First-principles data

Crystal & Symmetry & System & Theory & Remark & Result & experiment \\
\hline
AgCuCdSiSe4 & I-4 & +3.6% uniaxial strain along [110], other dimensions held & DFT-r2SCAN & without LO-TO splitting & ω$_{max}$(Γ) 383 1/cm & - \\
rucklidgeite (PbBi$_{2}$Te$_{4}$) & R$\bar{3}$m, rhombohedral & - & MS-B86bl & doubtful: it includes the strain energy of another functional's geometry & formation energy -0.3 eV per atom & formation enthalpy = -150 kJ/mol \\
Ag$_{2}$SnSeTe$_{2}$ & Cmc2$_{1}$, orthorhombic & - & DFT-HSE06 & - & calculated direct gap E$_{g}$,dir 0.534 eV & - \\
ordered MgP$_{0.5}$As$_{1.5}$ & Cmc2$_{1}$, orthorhombic & - & N12 & - & softest optical mode frequency at q = 0 (negative if unstable) 41.05 1/cm & - \\
La4Pt4SbAs3 & Imm2 & - & DFT-PBEsol & - & softest optical mode frequency at q = 0 (negative if unstable) -45.32 1/cm & - \\
In5N4As & I-4m2 & - & DFT-PBEsol & - & softest optical mode frequency at q = 0 (negative if unstable) 41.88 1/cm & - \\
SiSbSe$_{3}$ & R$\bar{3}$, rhombohedral & - & rVV10 & doubtful: the gap is so narrow that the bands may be inverted & average electron effective mass 0.11 m0 & - \\
FrScTe$_{2}$ & P6$_{3}$/mmc, hexagonal & - & PET-MAD-S 1.6 (machine-learned potential) & without LO-TO splitting & ω$_{max}$(Γ) 235 1/cm & - \\
ordered Si$_{0.5}$Ge$_{0.5}$ & Fmmm, orthorhombic & at 1 GPa & DFT-PBEsol & without LO-TO splitting & ω$_{max}$(Γ) 491 1/cm & Si0.5Ge0.5 (diamond-type random alloy, Fd-3m): highest zone-centre phonon = 490 cm⁻¹ (film, 300 K, Raman scattering) \\
strontium gallate & C2, monoclinic & - & MACE-MPA-0 (machine-learned potential) & without LO-TO splitting & ω$_{max}$(Γ) 726 1/cm & - \\
tellurium disulfide & Fdd2, orthorhombic & - & DFT-PBEsol & - & volumetric mass density 4.127 g cm⁻³; average nearest-neighbour interatomic distance 2.418 Å; a-axis length 9.475 Å; unit-cell parameter b 12.84 Å; lattice constant c 5.071 Å; mean bond length between the S site and its 2 nearest neighbours 2.525 Å & - \\
Ag2CuAuGa8 & I4/mmm & - & rev-vdW-DF2 & - & N(E) within ~0.4 eV of E$_{F}$ 0.323 states/eV per atom & - \\
rhombohedral antimony(III) telluride & R$\bar{3}$m, rhombohedral & +2.4% shear strain between [11-20] and [0001] & r2SCAN+D3(BJ) & - & softest optical mode frequency at q = 0 (negative if unstable) 46.31 1/cm & - \\
ordered Ga$_{0.625}$Sc$_{0.375}$N & P3m1, trigonal & - & DFT-PBEsol & - & formation energy -1.0 eV per atom & - \\
CsNaSe & P$\bar{6}$m2, hexagonal & - & MS-B86bl & - & average volume per atom 39 Å^3/atom & CsNaSe (P4/nmm): volume = 33.56 Å³/atom (diffraction) \\
NaAg$_{4}$Cl$_{5}$ & I4/mmm, tetragonal & +1.5% uniaxial strain along [001] & PET-MAD-S 1.6+D3(BJ) (machine-learned potential) & - & softest optical mode frequency at q = 0 (negative if unstable) 14.31 1/cm & - \\
Mg$_{3}$Be$_{3}$Se$_{4}$Te$_{2}$ & P3m1, trigonal & on the lattice of Cd3Be3Se4Te2 & DFT-r2SCAN & - & softest optical mode frequency at q = 0 (negative if unstable) 30.99 1/cm & - \\
Ti2AuB2 & Cmmm & - & DFT-PBEsol & - & average volume per atom 12 Å^3/atom & - \\
HfPtS4 & P-3m1 & - & DFT (LDA) & - & average volume per atom 19 Å^3/atom & - \\
ZrMoN$_{2}$ & P312, trigonal & on the lattice of TiMoN2 & optB88-vdW & - & N(E) within ~0.4 eV of E$_{F}$ 0.293 states/eV per atom & - \\
LuScSe$_{2}$BrCl & Pmm2, orthorhombic & - & DFT (LDA) & - & average electron effective mass 0.90 m0 & - \\
CdHg$_{2}$ZnTe$_{2}$S$_{2}$ & Cm, monoclinic & - & DFT-HSE06 & - & average electron effective mass 0.08 m0 & - \\
Li2HfZn2In & I4/mmm & - & HISS & - & average volume per atom 17 Å^3/atom & - \\
Ca$_{4}$TaNbN$_{6}$ & C2, monoclinic & - & DFT-HSE06 & - & formation energy -1.3 eV per atom & - \\